First-principles data

Formula; Space group; Case; Functional; Remark; Result; experiment
CuBe₂GaTe₄; Pmn2₁; Hᵢ defect; r2SCAN+rVV10, against HSE06's band edges; -; "donor ionization energy 1.07 eV; EA − EV 0.54 eV; depth ΔE of the deepest defect level from the closer of Ec and Ev 0.54 eV; ΔE_form(H_i, q = +1) at the VBM 1.52 eV"; -
Na₃Pr₂YO₆; C2/m; -; r2SCAN+rVV10; 4f moments left out; magnetic moment per atom 0.00 μB/atom; -
La4Ge2N; I4/mmm; -; DFT (r2SCAN); -; "theoretical density 6.11 g/cm3; signed distance to the hull of all other phases (positive above) 67 meV per atom; cohesive energy of the solid 5.07 eV atom⁻¹; DOS at the Fermi level 0.51 per eV per atom"; -
Li2MgGeSe4; I-4; -; evGW0; -; theoretical energy band gap 4.02 eV; -
Ca₁₂Hf₅GeO₂₄; P1̄; (231) facet; DFT (r2SCAN); -; surface energy σ 1.17 J/m2; -
LiZr₂N₃; R3m; -; DFT (r2SCAN); -; theoretical minimum direct energy gap 2.89 eV; -
Co₂FeSi; Fm3̄m; -; DFT (r2SCAN); -; magnetic moment per atom 1.50 μB/atom; saturation moment per atom 1.48 μB (1.8 K, SQUID magnetometry)
Ti₁₀Ge₅N₁₈; Cm; -; DFT (r2SCAN); -; E_f -1.18 eV atom⁻¹; -